Computed values

[GW (G0W0@PBE)] rhombohedral KNbO3 (space group R3m), -2.4% uniaxial strain along [11-20]: calculated smallest direct gap = 4.107 eV
[MEAM (force field)] FeCo (space group Cm, monoclinic), +1.6% [100] uniaxial strain: volume = 11.5 Å³ per atom [expt.: unstrained FeCo (Pm-3m): volume = 11.66 Å³/atom (diffraction)]
[PBEsol] TiTa2NbC4 (space group Cm): volume = 10.7 Å³ per atom
[PBE] ordered W₀.₅Mo₀.₅ (space group Cmme, orthorhombic), biaxially strained by +2% in the (010) plane: calculated band gap = 0.00 eV
[HSE06@PBE] ordered Ge₀.₅Si₀.₅O₂ (space group P2₁, monoclinic), biaxially strained by +1% in the (001) plane: calculated band gap = 6.25 eV
[PBEsol] SnAgCa₂ (space group Amm2, orthorhombic): density of states within about 0.2 eV of the Fermi level = 0.486 states/eV per atom, mean Fermi velocity = 4.323 10⁵ m/s
[r²SCAN] SnGa₈GeO₁₆ (space group P1̄, triclinic), biaxially strained by -3% in the (010) plane: lattice constant a = 5.933 Å, lattice constant b = 6.505 Å, lattice constant c = 7.803 Å, density = 5.823 g/cm³, mean distance to the nearest neighbour = 1.851 Å, shortest distance from Sn to its first shell of neighbours = 1.964 Å
[MACE-MPA-0 (machine-learned potential)] AlB₃N₄ (space group Pmm2, orthorhombic) (remark: doubtful: it includes the strain energy of another functional's geometry): formation energy = -0.88 eV per atom
[GW (G0W0@PBEsol)] rock-salt CsF (space group Fm-3m), +3% biaxial strain in the (001) plane: calculated band gap = 8.10 eV [expt.: unstrained CsF (Fm-3m): band gap = 9.8 eV (single crystal, direct)]
[r²SCAN] AgCoFeCr (space group F4̄3m, cubic): density of states within about 0.2 eV of the Fermi level = 0.814 states/eV per atom, mean Fermi velocity = 2.397 10⁵ m/s, spin polarisation near the Fermi level = -31.47 %, largest spin moment on one atom = 3.141 μB
[PBEsol+D3(BJ)] LiC (space group Immm, orthorhombic), biaxially strained by +3% in the (010) plane: hole mass (harmonic mean over directions) = 1.614 m_e, energy relative to the unstrained cell = 6.239 meV/atom, mean in-plane stress, positive in tension = 2.787 GPa
[PBE] Zn₄AgNi₃ (space group Cmmm, orthorhombic): formation energy = -0.19 eV per atom